| formula | symmetry | system | theory | remark | result | expt. |
|---|---|---|---|---|---|---|
| CoPtFe | I4mm | - | PBE | - | density 13.19 g/cm³; mean distance to the nearest neighbour 2.510 Å; lattice constant a 2.766 Å; mean distance from the Fe site to its 12 nearest neighbours 2.625 Å | - |
| Hf6CoNi3Si6 | Cm | biaxial ε_∥ = +1.5%, (001) plane | PBEsol | - | volume 15.1 Å³ per atom | - |
| Ca2ZrSnO6 | P4/mmm | - | LDA | doubtful | hole mass (harmonic mean over directions) 1.134 m_e | - |
| ordered ZrSe0.5Te1.5 | P-3m1 | ordered P-3m1 structure with 5% unlike-atom pairs | PBE+D3(BJ) | - | density of states within about 0.4 eV of the Fermi level 0.458 states/eV per atom; energy relative to the P3m1 order with 20% unlike pairs -0.806 meV/atom | - |
| W2MoGe3Si3 | Cm | - | LAK | doubtful: it includes the strain energy of another functional's geometry | energy of formation -0.04 eV per atom | - |
| RuWN2 | P3m1 | - | PET-OMat-S (machine-learned potential) | - | energy of formation 0.06 eV per atom | - |
| Na4CuCoF8 | I4/mcm | - | PBE+U | - | largest spin moment on one atom 2.750 μB | - |
| Ca3Hf3Ge2C2 | P-4m2 | - | PET-MAD-S 1.6 (machine-learned potential) | without LO-TO splitting | top optical phonon 679 cm⁻¹ | - |
| FeNiB2 | Amm2 | under +1.5% shear between [001] and [010] | WC | - | net moment 0.23 μB per atom | - |
| ordered In0.75Ga0.25N | Amm2 | - | PBEsol | - | bulk modulus 144 GPa | - |
| TaMoN | P4/nmm | - | PBEsol | - | energy of formation -0.91 eV per atom | - |
| ZnPbSeTe | P3m1 | - | r2SCAN | - | mean electron mass 0.42 electron masses | - |
| thallium tetrafluoroaluminate (TlAlF4) | I4/mcm | biaxial ε_∥ = -0.75%, (110) plane | PET-OMat-S (machine-learned potential) | - | energy relative to the unstrained cell 0.610 meV/atom; mean in-plane stress, positive in tension -0.914 GPa | - |
| ordered Ta0.2Nb0.8As | C2/m | - | r2SCAN | - | volume 18.4 Å³ per atom | - |
| Zn6S5Se | P3m1 | biaxial ε_∥ = -2%, (0001) plane | PBEsol | - | volume 19.1 Å³ per atom | - |
| LAO (LaAlO3) | I4/mcm | +2% [001] uniaxial strain | PBE0@PBE | - | calculated smallest direct gap 5.853 eV | unstrained LaAlO3 (perovskite, R-3c): band gap = 5.6 eV |
| ordered Mg0.25Cd0.25Hg0.5Se | Pmm2 | - | r2SCAN | - | mean electron mass 0.07 electron masses | - |
| selenium disulfide (SeS2) | C2 | biaxial ε_∥ = +1%, (010) plane | LDA | - | calculated smallest direct gap 0.967 eV | - |
| NaLi7O4 | Cm | - | PBEsol | - | energy of formation -1.74 eV per atom | - |
| Hf2Au | I4/mmm | biaxial ε_∥ = +0.75%, (001) plane | SCAN | - | density of states within about 0.2 eV of the Fermi level 0.362 states/eV per atom; mean Fermi velocity 4.959 10⁵ m/s | - |
| ordered AlSe0.75S0.25 | P3m1 | biaxial ε_∥ = +1.5%, (0001) plane | revPBE+D3(BJ) | - | mean electron mass 0.72 electron masses | - |
| Pb3Si3N8 | Pm | - | PBE | - | mean distance from the Pb site to its 4 nearest neighbours 2.172 Å | - |
| LaYAl2O6 | P-3m1 | - | PBEsol | - | bulk modulus 168 GPa | - |
| GeSi2N4 | Cc | biaxial ε_∥ = -2.25%, (001) plane | LDA | - | mean electron mass 0.75 electron masses | - |
| ordered Sn0.25Ge0.75S | Pm | +1% [100] uniaxial strain | PBEsol | - | calculated band gap 0.00 eV | Sn0.25Ge0.75S (Pnma): band gap = 1.4 eV (nanostructure, diffuse reflectance) |
| MoSeTe | - | two-dimensional crystal, +3% uniaxial strain along the shortest lattice vector, other dimensions fixed | PBE | doubtful | ionization potential 4.84 eV | - |
| KHgSb | P6_3/mmc | -4.5% [1-100] uniaxial strain | PBEsol | - | lattice constant a 4.667 Å; lattice constant c 10.29 Å; density 5.991 g/cm³; mean distance to the nearest neighbour 3.040 Å; shortest distance from Sb to its first shell of neighbours 2.731 Å; longest distance from Sb to its first shell of neighbours 2.748 Å | unstrained KHgSb (P63/mmc): a = 4.78, c = 10.22 Å (powder diffraction) |
| Hf3ZrS8 | I-42m | - | PBEsol | - | calculated smallest direct gap 1.087 eV | - |
| Ba4Co2In2O9 | Fmmm | - | PBE+U | - | volume 17.1 Å³ per atom | - |
| ordered Ge0.5Si0.5S2 | I-4 | +1.5% [001] uniaxial strain | PET-OMat-S (machine-learned potential) | - | energy relative to the unstrained cell 0.340 meV/atom; uniaxial stress, positive in tension 0.279 GPa | - |
| Ca3NiReSe7 | I4mm | at p = 1.5 GPa | PBEsol | - | volume 22.0 Å³ per atom | - |
| HfPtS4 | P2/m | biaxial ε_∥ = +1%, (100) plane | PET-MAD-S 1.6+D3(BJ) (machine-learned potential) | - | energy relative to the unstrained cell 1.698 meV/atom; mean in-plane stress, positive in tension 1.312 GPa | - |